First-principles data

When rhombohedral ordered Ga0.5Al0.5P (space group R3m) (+2% biaxial strain in the (11-20) plane) is calculated with MACE-MPA-0 (machine-learned potential), the volume per atom is 21.4 Å^3/atom.
We ran DFT (PBE) on monoclinic SrTaNb2C6 (space group Cm) and found that its volume per atom is 12.7 Å^3/atom.
We ran PET-OMat-S (machine-learned potential) on trigonal HfZr3Nb2N6 (space group P3m1) (+0.5% biaxial strain in the (0001) plane) and found that its volume per atom is 11.7 Å^3/atom.
As measured, unstrained Ni (Fm-3m) has a volume of 10.94 Å³/atom (293 K, diffraction). We ran DFT (PBEsol) on hexagonal close-packed nickel (-2.4% biaxial strain in the (11-20) plane) and found that its volume per atom is 10.2 Å^3/atom.
When AgIn2Sn (space group Cmmm) is calculated with DFT (LDA), the volume per atom is 22.5 Å^3/atom.
When TiC (Fm-3m) is measured, the volume is 10.13 Å³/atom (diffraction). When trigonal titanium(IV) carbide (space group P3m1) is calculated with DFT (PBEsol), the volume per atom is 11.1 Å^3/atom.
We ran PET-MAD-S 1.6 (machine-learned potential) on In4AlGaPAs5 (space group Cm) and found that its volume per atom is 26.0 Å^3/atom.
Measurements on unstrained CuS (P63/mmc) find a volume of 16.97 Å³/atom (diffraction). When CuS (space group P42/mmc) (+1.5% uniaxial strain along [110]) is calculated with MACE-MPA-0 (machine-learned potential), the volume per atom is 18.1 Å^3/atom.
We ran DFT (PBEsol) on rhombohedral NaAsNF (space group R3m) and found that its volume per atom is 12.8 Å^3/atom.
When tetragonal scandium orthotantalate (space group I-4m2) is calculated with WC, the volume per atom is 13.1 Å^3/atom.
When tetragonal Na2Mg5Sn3 (space group I4/mmm) (+2.25% biaxial strain in the (001) plane) is calculated with DFT (PBEsol), the volume per atom is 25.9 Å^3/atom.
We ran PET-OMAD-S (machine-learned potential) on Hf2ZrTiO8 (space group P-42m) and found that its volume per atom is 10.6 Å^3/atom.